- In2GaAlSe6 (R3, rhombohedral): DFT-PBEsol formation energy -0.5 eV/atom
- AuGaPAs (R3m, rhombohedral), (11-20) surface plane, 3.9 Å film: DFT-PBEsol work function 5.2 eV
- LiBiO3 (R-3c), (11-20) surface, 10.8 Å film: DFT-PBEsol surface energy 1.1 J/m2
- FeSe (P4/nmm): rev-vdW-DF2 (remark: doubtful: a missing or small moment may come from starting with too little spin, or none) lattice constant a 3.643 Å, lattice constant c 5.472 Å; vs measured: a = 3.78 Å (tP4)
- Ti2NbN3 (I4/mmm, tetragonal), (001) surface plane, 6.5 Å film: DFT-PBEsol density of states within about 0.2 eV of the Fermi level 0.335 states/eV per atom
- ordered Hf0.2Ti0.8N (I4/m, tetragonal): DFT-PBE formation energy -1.7 eV/atom
- α-silicon nitride, substitutional S on the N site (S_{N}) (site 3 of 4), 1 in 16: DFT-PBE net spin moment of the cell 1 μB, largest spin moment on one atom 0.093 μB
- Y2TaNbO8 (P2, monoclinic), neutral O monovacancy (V_{O}) (site 4 of 4), 24-atom cell, from the pure elements: DFT-r2SCAN (remark: doubtful: it includes the strain energy of another functional's geometry) formation energy 6.5 eV
- WTaS4 (P-6m2, hexagonal), neutral W monovacancy (V_{W}), 24-atom cell: PBE+D3(BJ) density of states within about 0.4 eV of the Fermi level 0.633 states/eV per atom
- WSiC2 (P3m1, trigonal), neutral C antisite on the Si site (C_{Si}) (site 2 of 2), 32-atom cell: DFT-PBEsol mean outward shift of the defect site's first shell of neighbours -0.220 Å, largest shift of a host atom 0.225 Å
- ordered MoSe0.5Te1.5 (P3m1, trigonal), substitutional P on the Se site (P_{Se}), 1 in 4: rev-vdW-DF2 substitution energy 0.9 eV
- KO3Br (R3m, rhombohedral), (11-20) surface plane, 8.9 Å film: DFT-PBEsol mean distance to the nearest neighbour 1.890 Å, distance between the film's outermost nuclei 7.870 Å, shortest distance between two atoms 1.666 Å
- LuHf2Zr (P-6m2, hexagonal), (11-20) surface plane, 9.7 Å film: MACE-MPA-0 (machine-learned potential) surface energy 1.4 J/m2
- TaW2Si6 (Fmmm), (001) surface, 13.8 Å film: DFT-PBE mean distance to the nearest neighbour 2.585 Å, distance between the film's outermost nuclei 11.65 Å, shortest distance between two atoms 2.516 Å
- molybdenum, (110) surface plane, 6.7 Å film: DFT-PBE mean distance to the nearest neighbour 2.670 Å, distance between the film's outermost nuclei 4.306 Å, shortest distance between two atoms 2.670 Å
- GaAl4As5 (Cm), (010) surface, 4.0 Å film: DFT-PBEsol electron affinity 3.8 eV
- 4H-elemental silver: MACE-MPA-0 (machine-learned potential) volume 18 Å³/atom; vs measured: volume = 18.04 Å³/atom (diffraction)
- Al2B3As5 (Cm): PET-MAD-S 1.6+D3(BJ) (machine-learned potential) shear modulus (Hill average) 73.43 GPa, Young's modulus (Hill average) 176.6 GPa, highest zone-centre vibration of the computed cell 643.6 cm⁻¹, Poisson's ratio (Hill average) 0.203, Vickers hardness (empirical estimate) 11.09 GPa, longitudinal speed of sound in a polycrystal 6.581 km/s
- HfPdSi (Pnma, orthorhombic), (010) surface plane, 5.8 Å film: MACE-MPA-0 (machine-learned potential) surface energy 2.1 J/m2
- Sn2GeSi21 (Cm, monoclinic): PBE0@PBE theoretical band gap 1.6 eV
- TiAu4 (I4/m, tetragonal), (001) surface plane, 4.0 Å film: DFT-PBEsol density of states within about 0.2 eV of the Fermi level 0.669 states/eV per atom
- ordered CdTe0.75S0.25 (Pm-3m, cubic): DFT-PBEsol (remark: doubtful) density of states within about 0.4 eV of the Fermi level 0.305 states/eV per atom
- thortveitite-type magnesium pyroarsenate (C2/m, monoclinic): DFT-PBEsol shortest distance between two atoms 1.696 Å
- Ta3Nb3AsP5 (Cm): DFT-PBEsol volume 16 Å³/atom